Simulation summary

Calculations on LiPbF<sub>3</sub> (R3m) with LDA yield a mean electron mass of 0.40 electron masses.
With rVV10, we obtain for SnBrI (C2/m) (remark: without LO-TO splitting) a top optical phonon of 136 cm⁻¹.
With r²SCAN, we obtain for Zn2SiO4 (Pbam) a mean electron mass of 0.30 electron masses.
With PBEsol, we obtain for RuSi (Immm) a lowest optical phonon at the zone centre (negative if imaginary) of 180.4 cm⁻¹.
Calculations on TiRuNiAl (F-43m) with WC yield a mean Fermi velocity of 3.268 10⁵ m/s.
With AM05, we obtain for ordered AgGaS<sub>1.5</sub>Te<sub>0.5</sub> (C2) a volume of 23.1 Å³ per atom.
With r²SCAN, we obtain for Ti<sub>3</sub>Ir<sub>2</sub>NiAl<sub>3</sub> (P-62m) ((0001) plane strained biaxially by +4.5%, remaining dimensions unchanged) a mean distance to the nearest neighbour of 2.620 Å, a shortest distance from Al to its first shell of neighbours of 2.475 Å and a longest distance from Al to its first shell of neighbours of 2.475 Å.
Calculations on ordered YSc<sub>0.5</sub>In<sub>0.5</sub>N<sub>2</sub> (P4/mmm) with HSE06 (remark: doubtful) yield a hole mass (harmonic mean over directions) of 0.515 m_e.
Calculations on Ti<sub>6</sub>N (P-31m) with PBEsol yield a calculated band gap of 0.00 eV.
Calculations on Ta<sub>2</sub>Nb<sub>3</sub>WC<sub>4</sub> (Pm) with PET-MAD-S 1.6 (machine-learned potential) yield a volume of 12.6 Å³ per atom.
With HSE06, we obtain for ordered Ga<sub>0.8</sub>Al<sub>0.2</sub>As (I-4) (remark: doubtful: it includes the strain energy of another functional's geometry) an energy of formation of -0.50 eV per atom.
Calculations on YAsO<sub>3</sub> (R3m) with r2SCAN+D3(BJ)-ATM yield a static permittivity of 7.0.
With r²SCAN, we obtain for Sr<sub>3</sub>Tl<sub>2</sub>As<sub>4</sub> (C2/m) a density of states within about 0.2 eV of the Fermi level of 0.104 states/eV per atom.
With PET-OMAD-S+D3(BJ) (machine-learned potential), we obtain for chalcopyrite CdSnAs2 (I-42d) (+1% uniaxial strain along [110]) an energy relative to the unstrained cell of 0.549 meV/atom and a uniaxial stress, positive in tension of 0.647 GPa.
Calculations on ZnSeF (C2) (+2.4% biaxial strain in the (001) plane, other dimensions held) with PBEsol yield a calculated band gap of 1.39 eV.
With PBEsol, we obtain for CdGa<sub>4</sub>P<sub>4</sub>Se (R3m) (+1% uniaxial deformation along [0001]) (remark: doubtful) a mean electronic relative permittivity of 10.47 and a long-wavelength refractive index (mean over directions) of 3.236.
Calculations on Mg2CdZnSeS3 (Pm) with r²SCAN yield an energy of formation of -1.22 eV per atom.
With PET-OMAD-S (machine-learned potential), we obtain for In2Si (C2/m) (remark: without LO-TO splitting) a top optical phonon of 331 cm⁻¹.
Calculations on beta-GaS with LDA (remark: without LO-TO splitting) yield a top optical phonon of 376 cm⁻¹. When it is measured, the highest zone-centre phonon is 360.7 cm⁻¹ (β, 293 K, A1g, Raman-active modes, Raman scattering).
Calculations on CaBr<sub>2</sub> (Fm-3m) with PBEsol yield a Poisson's ratio (Hill average) of 0.365.
With PBEsol, we obtain for Mo<sub>5</sub>WH<sub>6</sub> (P-62m) a longitudinal speed of sound in a polycrystal of 6.809 km/s, a transverse speed of sound in a polycrystal of 3.865 km/s and an elastic Debye temperature of 624.5 K.
With BEEF-vdW, we obtain for Li<sub>2</sub>SrTiO<sub>4</sub> (I-42m) an energy of formation of -2.80 eV per atom.
With r²SCAN, we obtain for MnFe<sub>2</sub>Ni (I4/mmm) (remark: doubtful: it relaxed to a cell whose proportions differ from the given one's by over 8%) a volume of 12.1 Å³ per atom.
With r²SCAN, we obtain for NaH<sub>2</sub>SI (Pmma) a mean electron mass of 0.36 electron masses.
Calculations on InSb (Cmcm) (+3.6% biaxial strain in the (010) plane, other dimensions held) with r²SCAN (remark: without LO-TO splitting) yield a top optical phonon of 154 cm⁻¹. Experimentally, unstrained InSb (F-43m) has a highest zone-centre phonon of 179.5 cm⁻¹ (300 K, THz-TDS and far-FTIR reflectivity).
With MACE-MPA-0 (machine-learned potential), we obtain for MgFeNi2C (P4/mmm) (-1% uniaxial strain along [100]) a volume of 11.1 Å³ per atom.
With BEEF-vdW, we obtain for CuIn<sub>2</sub>AsSe<sub>2</sub> (I-4m2) a calculated band gap of 0.00 eV.
With r²SCAN, we obtain for CaMgPtGaO<sub>6</sub> (R3) a density of states within about 0.4 eV of the Fermi level of 0.464 states/eV per atom, a highest zone-centre vibration of the computed cell of 717.7 cm⁻¹ and an energy of mixing from Mg2PtGaO6 and Ca2PtGaO6 in the R3 structure of 45.58 meV/atom.
With r2SCAN+rVV10, we obtain for SrNiF<sub>6</sub> (R-3m) a calculated smallest direct gap of 2.143 eV.
With SevenNet-0 (machine-learned potential), we obtain for ordered PdSi<sub>0.75</sub>Ge<sub>0.25</sub> (Pm) (remark: doubtful: it relaxed to a cell whose proportions differ from the given one's by over 8%) a shear modulus (Hill average) of 26.89 GPa, a Young's modulus (Hill average) of 75.49 GPa, a Poisson's ratio (Hill average) of 0.404, a longitudinal speed of sound in a polycrystal of 4.587 km/s, a transverse speed of sound in a polycrystal of 1.844 km/s and an elastic Debye temperature of 250.5 K.
With HISS, we obtain for rhombohedral RbK4AuAs2 (R-3m) a calculated smallest direct gap of 1.986 eV.
Calculations on Cu2ZnI4 (I-42m) with MACE-MPA-0+D3(BJ) (machine-learned potential) yield a volume of 30.1 Å³ per atom.